When Pb2MgCdSn2Se6 (C2) is calculated with LAK, the onset of strong absorption (10 per μm) is 1.658 eV, the reflectance at 589 nm is 42.37 %, the refractive index at 589 nm is 4.432, the extinction coefficient at 589 nm is 1.121, the refractive index at 193 nm is 1.327 and the extinction coefficient at 193 nm is 1.598.
When Zr6IrBi2 (P-62m) is calculated with LDA, the density of states within about 0.4 eV of the Fermi level is 0.867 states/eV per atom.
When the (100) surface of CdHg4STe4 (Imm2) (6.8 Å film) is calculated with GAM, the electron affinity is 4.06 eV.
When a (001) film of Nb8Pd (about 14 Å thick ({110} on the underlying cubic axes), with Zr for the outermost Nb) is calculated with HSE06, the work function is 4.42 eV.
When a platinum-on-zinc substitution in zinc-blende ZnSe (1 of 16 replaced) is calculated with PBEsol, the net spin moment of the cell is 1.998 μB and the largest spin moment on one atom is 0.719 μB.
We ran PBEsol on a neutral strontium self-interstitial in Sr4N2BrI (R-3m) (32-atom supercell) (remark: doubtful: the moment doesn't fit the electron count, so bands are partly filled on this k-mesh) and found that its net spin moment of the cell is 1.483 μB and its largest spin moment on one atom is 0.126 μB.
We ran WC on Zr3Ti3GeSi2 (10-10) (P-62m) (slab thickness = 18.2 Å) and found that its density of states within about 0.2 eV of the Fermi level is 0.868 states/eV per atom.
We ran PET-OMat-S (machine-learned potential) on a neutral chromium vacancy defect in NbMoCr4 (F-43m) (24-atom supercell, referenced to the pure elements) and found that its defect formation energy is 2.07 eV.
We ran PBEsol on KIBr2 (10-10) (R-3m) (slab thickness = 9.1 Å) and found that its ionization potential is 6.00 eV.
We ran optPBE-vdW on Rh2In2Sn (101) (P4/mbm) (slab thickness = 11.4 Å) (remark: doubtful: it includes the strain energy of another functional's geometry) and found that its surface energy is 1.03 J/m².
When TiFeSi (Pnma) is calculated with PBEsol (remark: without LO-TO splitting), the top optical phonon is 470 cm⁻¹.
When Cs2GeCl5I (I4mm) is calculated with PBEsol, the energy of formation is -1.42 eV per atom.
We ran HSE06 on P substituting for N in Sc3AlN2 (P63/mmc) (1 in 16) and found that its density of states within about 0.4 eV of the Fermi level is 0.261 states/eV per atom.
When the (10-11) surface of Sn3As2S6 (P-3) (13.2 Å film) is calculated with SCAN+rVV10 (remark: doubtful: it includes the strain energy of another functional's geometry), the surface energy is 0.13 J/m².
We ran HSE06 on a neutral arsenic self-interstitial in HfZrTiPdNi3As4 (P1) (33-atom supercell) and found that its calculated gap between filled and empty levels is 0.000 eV.
We ran r2SCAN on neutral molybdenum on the tantalum site (next to 10 Mo and 4 Ta) in Ta3Mo5 (I4mm) (32-atom supercell) and found that its largest shift of a host atom is 0.025 Å.
We ran rev-vdW-DF2 on a 2D form of MnS2 (manganese disulfide) (P6_3mc) (N = 4 layers) and found that its density of states within about 0.2 eV of the Fermi level is 0.462 states/eV per atom, its spin polarisation near the Fermi level is -15.20 % and its largest spin moment on one atom is 2.723 μB.
We ran LDA on a 2D form of Nb2Pt2Se3STe4 (remark: doubtful: the cells may differ in a second way, such as a distortion that only some of them made, so their differences needn't come from the stated change) and found that its density of states within about 0.4 eV of the Fermi level is 0.498 states/eV per atom.
When a sheet of PtSnMoS6 (P312) (1 layer) is calculated with HSE06 (remark: doubtful: the cells may differ in a second way, such as a distortion that only some of them made, so their differences needn't come from the stated change), the ionization potential is 6.11 eV.
When a neutral chlorine vacancy defect in CaH12O6Cl2 (P321) (42-atom supercell) is calculated with PBEsol, the net spin moment of the cell is 0.926 μB and the largest spin moment on one atom is 0.016 μB.
We ran r2SCAN on TiPt3Si3Ge (Pm) and found that its density of states within about 0.4 eV of the Fermi level is 0.459 states/eV per atom.
When Co substituting for Pd (site 1 of 4) in Pd13Al9 (P-3m1) (1 in 26) is calculated with r2SCAN+rVV10, the substitution energy is 0.96 eV.
When Mg2PbMnO6 (R3) is calculated with PBEsol, the mean electron mass is 0.91 electron masses.
When Rh4Ni3Ge (I4/mmm) is calculated with PBEsol, the volume is 12.4 Å³ per atom.
When the (001) surface of YFeF6 (Fm-3m) (8.2 Å film) is calculated with PBEsol, the electron affinity is 6.43 eV.
When orthorhombic potassium cyanide (001) (Pmmn) (slab thickness = 10.5 Å) is calculated with HSE06, the ionization potential is 7.39 eV.
When CaZrO3 (Pm-3m) is measured, the volume is 12.99 Å³/atom (diffraction). When CaZrO3 (calcium zirconate) (R3c) is calculated with PBEsol, the volume is 13.1 Å³ per atom.
When Ti2Pt2GeSi (R3m) is calculated with SCAN+rVV10, the calculated widest gap near the Fermi level is 1.152 eV and the calculated gap between filled and empty levels is 1.152 eV.
When a neutral phosphorus vacancy defect in B4PAs2Sb (Pmm2) (32-atom supercell, referenced to the pure elements) is calculated with r2SCAN, the defect formation energy is 5.71 eV.
We ran rev-vdW-DF2 on Ge substituting for In (next to 4 N) in In4N3As (Cm) (1 in 16) and found that its density of states within about 0.4 eV of the Fermi level is 0.113 states/eV per atom.
We ran r2SCAN on a gallium-on-zinc substitution in a sheet of ZnIn2Se4 (zinc indium selenide) (1 of 4 replaced) and found that its lattice constant a is 4.048 Å, its height between the outermost atoms is 10.14 Å, its mean distance from the doped site to its 3 nearest neighbours is 2.408 Å and its change in area per atom is -0.482 %.
We ran HSE06 on CaHgBr2 (11-20) (R-3m) (slab thickness = 6.2 Å) and found that its electron affinity is 2.01 eV.